* Na2AgF3 in Immm: DFT (PBEsol) (remark: without LO-TO splitting) highest zone-center phonon 285 cm-1
* tetragonal Au$_3$Ti in No. 139: rMS-RPBEl density of states within about 0.2 eV of the Fermi level 0.728 states/eV per atom, mean Fermi velocity 3.743 10⁵ m/s
* orthorhombic Br$_5$CsMgRb$_2$ in No. 71, -0.75% (100) biaxial strain: DFT (PBEsol) static dielectric constant 7.2
* orthorhombic ordered Hf$_{0.5}$Ti$_{0.5}$SiO$_4$ in No. 21, -1.5% [010] uniaxial strain: r2SCAN+D3(BJ)-ATM energy relative to the unstrained cell 1.683 meV/atom, uniaxial stress, positive in tension -3.385 GPa
* orthorhombic ordered Cd$_{0.5}$Zn$_{0.5}$Se$_{0.25}$Te$_{0.75}$ in No. 25: DFT (PBEsol) (remark: without LO-TO splitting) highest zone-center phonon 193 cm-1
* monoclinic S$_4$VW$_2$ in No. 12: DFT (r2SCAN) calculated band gap 0.00 eV
* L12 GeMn$_3$, (001) plane strained biaxially by +2%, remaining dimensions unchanged: HSEsol (remark: doubtful; without LO-TO splitting) highest zone-center phonon 223 cm-1
* tetragonal Al$_2$GaN$_3$ in No. 129, +2.4% (110) biaxial strain: DD-RSH-CAM calculated smallest direct gap 4.149 eV [experiment: Al2GaN3 (alloy, P63mc): band gap = 4.87 eV (film, optical transmittance and reflectance)]
* orthorhombic ordered Mg$_{0.25}$Hg$_{0.75}$S$_{0.25}$Te$_{0.75}$ in No. 38: hybrid DFT (HSE06) calculated smallest direct gap 0.348 eV
* monoclinic ordered Cd$_{0.25}$Zn$_{0.75}$WO$_4$ in No. 3, +2% (100) biaxial strain: DFT (PBEsol) calculated smallest direct gap 3.008 eV
* orthorhombic CuNb$_4$ in No. 69: r2SCAN+rVV10 density of states within about 0.2 eV of the Fermi level 0.862 states/eV per atom
* tetragonal MgRh$_3$Zr$_2$ in No. 123: DFT (r2SCAN) density 8.435 g/cm³, mean distance to the nearest neighbour 2.772 Å, lattice constant a 3.290 Å, lattice constant c 9.374 Å, mean distance from the Zr site to its 8 nearest neighbours 2.797 Å
* monoclinic Cu$_2$STe$_2$ in No. 12: HSE03 volume 23.0 Å³/atom
* tetragonal TiZnZr$_4$ in No. 123: DFT (r2SCAN) lattice constant a 3.136 Å, lattice constant c 12.64 Å, density 6.386 g/cm³, mean distance to the nearest neighbour 2.983 Å
* rhombohedral NbRb$_3$SeTe$_3$ in No. 160: DFT (PBEsol) volume 40.0 Å³/atom
* tetragonal Mn$_3$Nb$_2$Sc in No. 123, pressure: 4 GPa: DFT (PBEsol) density of states within about 0.2 eV of the Fermi level 0.920 states/eV per atom, spin polarisation near the Fermi level -39.92 %, largest spin moment on one atom 0.529 μB